SG4 gives a neutral Ag-on-Ca antisite defect (AgCa) in CaLa$_4$Ag$_5$ in P4/mmm, #123 (simulation box of 40 atoms) a density of states within about 0.4 eV of the Fermi energy of 0.990 states/eV per atom. LDA+SOC predicts that Np$_4$AsP$_3$ in Im$\bar{3}$m, #229 (remark: doubtful: it includes the strain energy of another functional's geometry) has an E$_{mix}$ (ref. NpAs and NpP, both Pm$\bar{3}$m) of 14.01 meV/atom. DFT-PBEsol gives a thin (110)-oriented layer of CaMgAuIn (slab thickness of about 12 Å, indexed in the ordered cell, In atoms nearest the surface replaced with Zn) (remark: doubtful) a density of states within about 0.2 eV of the Fermi energy of 0.594 states/eV per atom. DFT-r2SCAN predicts that a neutral Ta vacancy (VTa) (14-fold site) in Ta$_4$Nb$_3$W in P4/mmm, #123 (simulation box of 32 atoms) has a mean radial shift ⟨Δr⟩ of the defect's first neighbours (negative if inward) of -0.025 Å and a largest atomic shift in the host crystal of 0.095 Å. TM gives a neutral C interstitial in TaRhP in P31m (27-atom cell, from the pure elements) (remark: doubtful: it includes the strain energy of another functional's geometry) an energy of formation of 1.82 eV. Experimentally, ScVO4 (I41/amd) has an optical gap of 3.49 eV (77 K, lowest band of the luminescence excitation spectrum). DFT-HSE06 gives zircon-type ScVO$_4$ in I4$_1$/amd, #141 a theoretical maximum bandgap in the neighbourhood of the Fermi energy of 4.163 eV and a theoretical E$_{gap}$ (HOMO-LUMO) of 4.163 eV. r²SCAN+D3(BJ) gives Cu$_2$SnGeO$_6$ in Pmm2, #25 a theoretical E$_{gap}$ of 0.00 eV. HSEsol predicts that a neutral P vacancy (VP) (site 2 of 2) in Sc$_6$P$_3$As$_2$Sb in C2/m, #12 (simulation box of 36 atoms) has a density of states within about 0.4 eV of the Fermi energy of 0.163 states/eV per atom. PET-OMat-S (machine-learned potential) gives the (110) surface of Pd5Cu4 in I4/mmm (22.7 Å film) a surface energy of 1.50 J/m². DFT-PBEsol gives Rh$_3$Ni$_5$ in Cmmm, #65 a cell length a of 7.072 Å, a lattice parameter b of 7.263 Å, a cell length c of 3.626 Å, a density ρ of 10.74 g/cc, a nearest-neighbor distance averaged over all atoms of 2.514 Å and a mean Ni–neighbor distance (12 nearest neighbors) of 2.542 Å. DFT-PBEsol predicts that LuInTeSe in Cm, #8 has a harmonic mean of the directional hole effective masses of 0.432 mₑ. DFT (LDA) gives Li$_4$Sn$_2$S$_5$O in Cm, #8 (remark: doubtful: it includes the strain energy of another functional's geometry) an E$_{mix}$ (ref. Li$_2$SnO$_3$ and Li$_2$SnS$_3$, both Cmc21) of 37.22 meV/atom.